Computed values

## wurtzite GaAs
MACE-MPA-0+D3(BJ) (machine-learned potential) results
cell volume per atom: 22.9 Å³/atom
expt.: GaAs (F-43m): volume 22.59 Å³/atom (diffraction)

## monoclinic TaW3Se6Te2 [No. 6]
DFT (r2SCAN) results
remark: doubtful
DOS within ~0.4 eV of EF: 0.256 states/eV per atom

## rhombohedral HfZr2NbN4 [No. 160]
DFT-PBEsol results
DOS within ~0.2 eV of EF: 0.365 states/eV per atom

## hexagonal K3Li3Bi2 [No. 187]
DFT-PBEsol results
remark: doubtful: the gap is so narrow that the bands may be inverted
CBM effective mass: 0.05 m_e

## orthorhombic Sn2GeSiO8 [No. 35], +2% biaxial strain in the (001) plane
MACE-MPA-0 (machine-learned potential) results
strain energy: 7.672 meV atom⁻¹
average in-plane stress (σxx + σyy)/2 (tensile > 0): 5.482 GPa

## monoclinic Sn3GeSi2N8 [No. 6], -3.6% biaxial strain in the (001) plane
HSE06@PBE results
calculated bandgap: 2.26 eV

## alpha-cristobalite SiO2 [No. 96], -1% uniaxial strain along [110]
DFT-PBE results
unit-cell parameter a: 5.052 angstrom
c-axis lattice parameter: 7.069 angstrom
density: 2.212 g/cc
mean NN distance: 1.636 angstrom
minimum first-shell distance around Si: 1.636 angstrom
longest Si bond length in the first coordination shell: 1.636 angstrom
expt.: unstrained SiO2 (low cristobalite, P41212): density 2.3 g/cm³ (296 K); unstrained SiO2 (low-cristobalite, P41212): a = 4.97, c = 6.94 Å

## 51R-SiC [No. 160], +0.8% biaxial strain in the (0001) plane
Tersoff (force field) results
strain energy: 2.419 meV atom⁻¹
average in-plane stress (σxx + σyy)/2 (tensile > 0): 4.607 GPa

## rhombohedral Ga5P3As2 [No. 160], +2.4% biaxial strain in the (0001) plane
PBE+D3(BJ) results
calculated direct gap Eg,dir: 0.557 eV
expt.: GaP0.6As0.4 (alloy, F-43m): smallest direct gap 2.16 eV (polycrystal, 1e+17 carriers per cm³, 300 K, electroreflectance)

## rhombohedral CdZrO3 [No. 161]
DFT (r2SCAN) results
lowest optical-branch frequency at the BZ center (negative for an imaginary mode): 90.69 cm-1

## orthorhombic V2GeO4F2 [No. 62], -2% biaxial strain in the (100) plane
hybrid DFT (HSE06) results
max. atomic spin moment ms: 1.527 μB

## hexagonal SnZrS2Te2 [No. 187]
optB88-vdW results
DOS within ~0.2 eV of EF: 0.339 states/eV per atom

## InSc2N3 [I4/mmm], on the lattice of YSc2N3
PET-MAD-S 1.6 (machine-learned potential) results
single-crystal elastic constant C44: 135.2 GPa
isotropic Poisson ratio (VRH): 0.219
isotropic aggregate VP: 7.352 km s⁻¹
shear sound speed (polycrystalline): 4.412 km s⁻¹
Debye characteristic temperature from elastic data: 625.5 K

## rhombohedral Mg2SnGeO6 [No. 146]
mBJ results
calculated bandgap: 4.13 eV

## beta-AgBiSe2, +3.6% uniaxial strain along [11-20]
DFT-PBEsol results
unit-cell parameter a: 4.143 angstrom
c-axis lattice parameter: 18.93 angstrom
density: 8.228 g/cc
mean NN distance: 2.815 angstrom
minimum first-shell distance around Se: 2.772 angstrom
longest Se bond length in the first coordination shell: 2.967 angstrom
expt.: unstrained AgBiSe2 (P-3m1): density 7.95 g/cm³ (300 K, X-ray density); unstrained AgBiSe2 (R-3m): a = 4.165, c = 19.793 Å (diffraction)

## Hf2Mo2CN3 [R-3m]
DFT-PBEsol results
formation energy: -0.90 eV/atom

## monoclinic YSc6InN8 [No. 12]
rSCAN results
remark: doubtful: it includes the strain energy of another functional's geometry
formation energy: -1.87 eV/atom

## monoclinic Si2COS [No. 9], -2.4% uniaxial strain along [010]
DFT-PBEsol results
cell volume per atom: 15.4 Å³/atom

## rock-salt NiO, +0.8% biaxial strain in the (110) plane
DFT-PBEsol results
remark: not the ground state
DOS within ~0.2 eV of EF: 0.733 states/eV per atom
mean carrier speed at the Fermi energy: 2.989 10⁵ m/s
spin polarisation in the vicinity of the Fermi level: -6.66 %
max. atomic spin moment ms: 1.341 μB
expt.: unstrained NiO (Fm-3m): ordered moment 1.8 μB (for Ni, antiferromagnetic)

## γ-In2Se3
DFT-PBEsol results
unit-cell parameter a: 7.154 angstrom
c-axis lattice parameter: 19.44 angstrom
density: 5.396 g/cc
mean NN distance: 2.589 angstrom
expt.: a = 7.129, c = 19.381 Å; In2Se3 (hexagonal): density 5.8 g/cm³ (298 K)

## tetragonal LiAlO2 [No. 92], +1.6% biaxial strain in the (001) plane
DFT-PBEsol results
cell volume per atom: 10.7 Å³/atom
expt.: unstrained LiAlO2 (P41212): volume 10.43 Å³/atom (345 K, diffraction)

## orthorhombic K2SbNbO6 [No. 25], -2% biaxial strain in the (100) plane
DFT (r2SCAN) results
CBM effective mass: 0.27 m_e

## tetragonal CsLuScCAs [No. 99]
DFT-PBE results
remark: doubtful: it includes the strain energy of another functional's geometry
formation energy: -0.41 eV/atom

## monoclinic SiGeP2O [No. 4]
DFT (r2SCAN) results
average distance from the P site to its 3 nearest neighbors: 2.281 angstrom

## tetragonal CuGaI4 [No. 82], +1.5% biaxial strain in the (001) plane
HSEsol results
calculated bandgap: 2.81 eV

## monoclinic PbMg5S3Se3 [No. 8]
DFT (r2SCAN) results
average distance from the Mg site to its 4 nearest neighbors: 2.533 angstrom

## rhombohedral ZnHfO3 [No. 161]
TPSS results
cell volume per atom: 11.6 Å³/atom

## CdF2, sheet
DFT-PBEsol results
mean 2D Young's modulus: 39.09 N/m

## SbS2 [C2/c]
PET-MAD-S 1.6 (machine-learned potential) results
cell volume per atom: 24.4 Å³/atom

## In2SeS [R3m], +0.75% uniaxial strain along [0001]
DFT (LDA) results
lowest optical-branch frequency at the BZ center (negative for an imaginary mode): 42.58 cm-1

## TaReS2Se2, two-dimensional structure
DFT (r2SCAN) results
VBM depth below vacuum: 5.57 eV

## CoPd [P-6m2], -1.2% uniaxial strain along [11-20]
DFT-PBEsol results
mean strain normal to the load axis: 0.368 %